DFT results

Task: estimate the MEAM (force field) result for orthorhombic MnFe₁₄Co (Cmmm, No. 65) (+1% [100] uniaxial strain).
Answer: volume 11.8 Å³/atom

Task: estimate the PBEsol result for tetragonal ZrPt₅Ag₂ (I4/mmm, No. 139).
Answer: volume 15.9 Å³/atom

Q: What does MS2 give for orthorhombic Ta₂SnTe₄ (Imm2, No. 44)?
A: The electronic density of states near the Fermi level (within about 0.2 eV) is 0.335 states/eV per atom.

Q: What does HSE06 give for hexagonal InAl₂C (P6₃/mmc, No. 194) (under 2 GPa pressure)?
A: The electronic density of states near the Fermi level (within about 0.2 eV) is 0.115 states/eV per atom.

Task: estimate the r²SCAN result for orthorhombic TaMoIr₂Co₄ (Cmmm, No. 65).
Answer: magnetization M 0.29 μB/atom

Task: estimate the r2SCAN+D3(BJ) result for HfZrTi2Te8 (P2/m) (-1.5% uniaxial strain along [100]).
Answer: longest center-to-vertex distance in the Zr coordination polyhedron 2.878 Å and mean strain normal to the load axis 0.323 %

Q: What does PBEsol give for orthorhombic Ca₂HgO₃ (Immm, No. 71)?
A: The static dielectric constant is 22.0.

Task: estimate the HSE06 result for rhombohedral NiCo₄Ge₂ (R-3m, No. 166) (+1.5% biaxial strain parallel to (0001), zero out-of-plane strain).
Answer: electronic density of states near the Fermi level (within about 0.2 eV) 0.418 states/eV per atom, spin polarization near EF -47.62 % and maximum local spin moment 1.672 Bohr magnetons

Q: What does PBEsol+DMFT give for monoclinic Ti₅Cr₃C₂N₂ (C2, No. 5) (at the lattice parameters of Ti₅Mo₃C₂N₂)?
A: The calculated bandgap energy is 0.00 eV.

Task: estimate the PBEsol result for a freestanding sheet of ZrReS₄ (at the lattice parameters of MoReS₄).
Answer: calculated bandgap energy 0.00 eV

Q: What does SevenNet-0 (machine-learned potential) give for monoclinic Na₅BiO₅ (C2/m, No. 12)?
A: The bulk modulus K is 58 GPa.

Q: What does MACE-MPA-0 (machine-learned potential) give for tetragonal Sc₂Rh₄Cu₂B (I4/mmm, No. 139)?
A: The bulk modulus K is 164 GPa.

Q: What does r2SCAN+rVV10 give for Pt4TiSSe9 (P3m1)?
A: The lowest zone-centre optic mode frequency (negative when imaginary) is 15.85 cm-1.

Task: estimate the PBEsol result for Ba2Ag2HfS5 (C2/m) (remark: without LO-TO splitting).
Answer: highest phonon wavenumber at q = 0 (without LO–TO splitting) 325 cm-1

Task: estimate the LDA result for orthorhombic lithium aluminum diselenide (Aem2, No. 39).
Answer: median optical transition energy E_med 5.800 eV and total-energy difference E − E(ordered I-42d) 49.51 meV atom⁻¹

Task: estimate the SevenNet-0 (machine-learned potential) result for cubic ZrNi₂Sb (Fm-3m, No. 225).
Answer: volume 15.8 Å³/atom

Q: What does r²SCAN give for rhombohedral CoPt (R-3m, No. 166) (under 9 GPa pressure)?
A: The magnetization M is 1.09 μB/atom.
When CoPt (tetragonal, P4/mmm) at ambient pressure is measured, the saturation moment per atom is 1.18 μB (low temperature).

Task: estimate the HSE06 result for monoclinic Fr₃YLu₂S₆ (C2/m, No. 12).
Answer: volume 29.1 Å³/atom

Task: estimate the r²SCAN result for tetragonal Pb₄HgSeTe₄ (I4/mmm, No. 139).
Answer: median optical transition energy E_med 2.221 eV

Q: What does PBEsol+DMFT give for hexagonal FePtAl (P6₃/mmc, No. 194)?
A: The maximum long-time d-shell magnetic moment in the paramagnetic phase is 2.448 Bohr magnetons and the maximum short-time (τ = 0) d-shell moment is 2.686 Bohr magnetons.

Q: What does Stillinger-Weber (force field) give for rhombohedral Cd₆HgSe₇ (R3m, No. 160)?
A: The volume is 27.7 Å³/atom.

Q: What does r2SCAN+SOC give for hexagonal titanium mononitride (P-6m2, No. 187) (at the lattice parameters of MoN)?
A: The magnetization M is 0.42 μB/atom.

Q: What does MS-PBEl give for tetragonal trisodium hexafluoroaluminate (I4/mmm, No. 139) (under 5 GPa pressure)?
A: The volume is 13.4 Å³/atom.
In the lab, Na3AlF6 (P21/c) at ambient pressure shows a volume of 11.72 Å³/atom (diffraction).

Task: estimate the PBEsol result for orthorhombic Sr₃Ni₂O₅ (Immm, No. 71).
Answer: formation enthalpy -2.09 eV per atom

Task: estimate the PET-OMAD-S (machine-learned potential) result for orthorhombic SnSi₄C (Imm2, No. 44) (-3.6% biaxial strain parallel to (001), zero out-of-plane strain).
Answer: elastic strain energy 34.18 meV atom⁻¹ and avg. in-plane stress (+ = tension) -8.966 GPa

Q: What does rev-vdW-DF2 give for Co4Ni4N (I4/mmm) (+3.6% uniaxial strain along [001])?
A: The magnetization M is 0.80 μB/atom.

Q: What does r²SCAN give for orthorhombic VSnS₃Se (Ima2, No. 46) (biaxially strained by -1% in the (001) plane)?
A: The volume is 22.0 Å³/atom.

Q: What does r²SCAN give for Ru2Co8In5Ga (I4/mmm)?
A: The magnetization M is 0.80 μB/atom.

Q: What does PET-OMat-S (machine-learned potential) give for trigonal Al₃Co₄Ag (P3m1, No. 156)?
A: The formation enthalpy is 0.02 eV per atom.

Q: What does PBEsol give for orthorhombic Ti₂Ni₃ (Cmcm, No. 63) (+3% [100] uniaxial strain)?
A: The volume is 12.6 Å³/atom.

Q: What does SG4 give for orthorhombic AgCuCoSn (Pmmm, No. 47) (strained +1.5% in shear between [010] and [100])?
A: The lowest zone-centre optic mode frequency (negative when imaginary) is 83.14 cm-1.

Q: What does SevenNet-l3i5+D3(BJ) (machine-learned potential) give for trigonal Li₂TeCl₆ (P-31m, No. 162)?
A: The volume is 23.3 Å³/atom.